Relaxed structures from a DFT study of Se on O's site in Pb2ZrTiO6 (R3m)

They can include metastable forms and reference structures, such as a clean host or a free molecule. Learned potentials proposed many of the starting structures, and made any amorphous part.

A periodic cell (O35Pb12SeTi6Zr6, charge +5, atomic moments summing to 0.8 μB), relaxed in r2SCAN with forces of up to 0.33 eV/Å left:
60
Lattice="5.7339 -6.621 -4.7477 -2.867 8.2762 -4.7477 5.7339 6.621 4.7477" pbc="T T T"
O 4.15 2.436 -7.572
Ti 2.846 1.75 -6.286
O 2.629 3.398 -5.361
O 5.71 -1.741 -5.259
O 4.179 5.831 -5.329
O 7.177 5.882 -5.254
O 4.166 0.858 -5.151
O -1.237 5.741 -5.146
Pb 5.952 3.077 -4.916
Pb 0.06 3.343 -4.852
Se 1.442 7.303 -4.061
Zr 8.58 4.954 -4.041
Zr 5.685 -0.082 -3.928
Zr 3.059 4.79 -3.851
O 1.297 4.171 -2.973
O 1.425 8.729 -3.017
O 7.235 -0.98 -2.877
O 7.134 3.985 -2.857
O 7.186 8.847 -2.916
O 5.735 1.623 -2.751
O 4.356 3.911 -2.757
O 2.787 6.632 -2.818
O 4.276 8.965 -2.816
O 8.606 6.549 -2.702
Pb 5.812 -3.21 -2.613
O 4.338 -0.956 -2.574
Pb 5.802 6.863 -2.641
O 3.143 -3.348 -2.521
Pb 3.122 1.627 -2.493
Pb 8.734 1.853 -2.544
Pb -0.464 6.307 -2.369
Ti 2.681 -1.681 -1.758
Ti 8.603 -1.686 -1.519
Ti 0.012 3.231 -1.545
Ti 5.776 3.367 -1.506
Ti 2.945 8.263 -1.519
Pb 6.25 0.31 -0.744
O 2.677 9.903 -0.657
O 1.474 2.466 -0.598
O 7.121 7.408 -0.572
O 8.607 -0.033 -0.549
O 10.15 2.354 -0.493
O 7.257 2.51 -0.503
O 5.833 4.912 -0.5
Pb 8.345 5.164 -0.528
O 4.205 7.356 -0.52
O 1.41 7.46 -0.494
O 2.952 -0.115 -0.414
O 4.408 2.425 -0.443
Pb 2.793 5.175 -0.183
Pb 11.33 0.059 -0.147
Zr 2.748 1.723 0.79
Zr 5.686 6.671 0.818
Zr 8.618 1.752 0.935
O 4.251 5.613 1.859
O 7.213 5.668 1.879
O 5.69 8.346 1.909
Pb 5.46 3.424 1.989
O 4.283 10.645 1.961
O 2.986 3.241 2.055
